Simulation summary

## TiMoN2 [P4/mmm, No. 123]
DFT (PBEsol) results
formation energy: -1.1 eV per atom

## CsTaSe3 [P63mc]
SevenNet-0 (machine-learned potential) results
volume: 33 Å³ per atom

## NiCoIr10Mg4B4 [P4/m, No. 83], -3.6% biaxial strain parallel to (001), zero out-of-plane strain
MACE-MPA-0 (machine-learned potential) results
energy relative to the unstrained cell: 58.29 meV/atom
mean in-plane stress, positive in tension: -22.83 GPa

## ScAlN2 [I41/amd]
DFT (LDA) results
volume: 10 Å³ per atom

## V2Hf3N5 [Immm, No. 71]
DFT (PBE) results
remark: doubtful
magnetic moment: 0.1 μB per atom

## Hg2BaPAs [P4mm, No. 99], with the lattice vectors of BaSn2PAs
DFT (r2SCAN) results
mean distance to the nearest neighbour: 2.847 Å
mean distance from the Hg site to its 4 nearest neighbours: 2.844 Å

## Ba2InReO6 [Fm-3m]
DFT (PBE) results
remark: doubtful
largest spin moment on one atom: 0.906 μB

## TiCrCN [R3m, No. 160]
DFT (r2SCAN) results
magnetic moment: 0.6 μB per atom

## rock-salt hafnium nitride [Fm-3m, No. 225], at a pressure of 2 GPa
DFT (PBEsol) results
remark: without LO-TO splitting
highest zone-center phonon: 517 cm⁻¹

## CoMn [Pm-3m, No. 221]
DFT (PBEsol) results
volume: 11 Å³ per atom

## LiZnPS4 (lithium zinc thiophosphate) [I-4, No. 82], at a pressure of 0.5 GPa
DFT (PBE) results
bulk modulus: 32 GPa

## tetragonal SrTiO3 [I4/mcm], +1.5% uniaxial strain along [001]
DFT (PBEsol) results
electron effective mass: 0.62 electron masses
measured: unstrained SrTiO3 (I4/mcm): electron mass 1.5 m_e (single crystal, quantum oscillations)

## ordered Sn0.75Ge0.25O [Cm, No. 8]
rev-vdW-DF2 results
volume: 17 Å³ per atom

## HgZnSe2 [P3m1]
SevenNet-l3i5 (machine-learned potential) results
shear modulus (Hill average): 15.80 GPa
Young's modulus (Hill average): 42.64 GPa
elastic constant C11: 65.83 GPa
elastic constant C12: 38.20 GPa
elastic constant C13: 32.33 GPa
elastic constant C33: 89.67 GPa

## Al5In2AsSb4P2 [Cm, No. 8], under uniaxial strain of +1% in the [100] direction
DFT (r2SCAN) results
hole mass (harmonic mean over directions): 0.284 m_e

## LaSi2NbO8 [I-4m2, No. 119]
DFT (PBE) results
formation energy: -2.7 eV per atom